[revPBE] molybdenum diselenide, 2D sheet, in-plane strain: -1%, biaxial: electron affinity (EA) = 3.85 eV
[SevenNet-0 (machine-learned potential)] 2H-CuAlO2 [P63/mmc], at 15 GPa: V/N = 9.4 Å3/atom; vs experiment: CuAlO2 (P63/mmc) at ambient pressure: volume 9.99 Å³/atom (diffraction)
[DFT-PBEsol] Ba3ZrTi2O9 [Pmm2, orthorhombic]: cell parameter a = 4.054 Å, lattice constant b = 12.03 Å, c-axis lattice parameter = 4.127 Å, ρ = 6.131 g cm⁻³, avg. NN distance rNN = 2.113 Å, shortest bond length from O to its first coordination sphere = 1.829 Å
[r2SCAN+D3(BJ)] InTeI [P2_1/c, monoclinic]: orientationally averaged effective hole mass (harmonic average) = 0.559 m₀
[DFT-PBEsol] VMnO4 [Cmmm]: magnetic moment per atom = 0.53 μ_B/atom
[PET-OMAD-S (machine-learned potential)] Cu3TaSe4 [P-43m]: bulk elastic modulus = 36 GPa
[PET-MAD-S 1.6 (machine-learned potential)] InSe [P63mc]: formation enthalpy = -0.38 eV per atom; vs experiment: InSe (rhombohedral, R3m): formation enthalpy -118 kJ/mol (298 K)
[SCAN] ordered Sr0.5Ca0.5TiO3 [P4/mmm, tetragonal] (remark: doubtful: it includes the strain energy of another functional's geometry): formation enthalpy = -3.51 eV per atom
[PBE+D3(BJ)] ZrPtS4 [P2/m, monoclinic], +1% uniaxial strain parallel to [010]: d_max from S to its first coordination shell = 2.560 Å, mean strain normal to the load axis = -0.302 %
[DFT-PBEsol] SiGe [Cm]: minimum nearest-neighbour distance for Si = 2.353 Å
[revPBE] NaSnP [P4/nmm, tetragonal], using the NaZnP cell parameters: electronic DOS in a window of about ±0.2 eV centered on the Fermi energy = 0.678 states/eV per atom
[RPBE] gallium antimonide-I, -4.5% isotropic strain within the (111) plane (remark: without LO-TO splitting): highest optical phonon frequency at Γ = 228 cm-1; vs experiment: unstrained GaSb (zinc blende, F-43m): highest zone-centre phonon 225.6 cm⁻¹ (Raman scattering)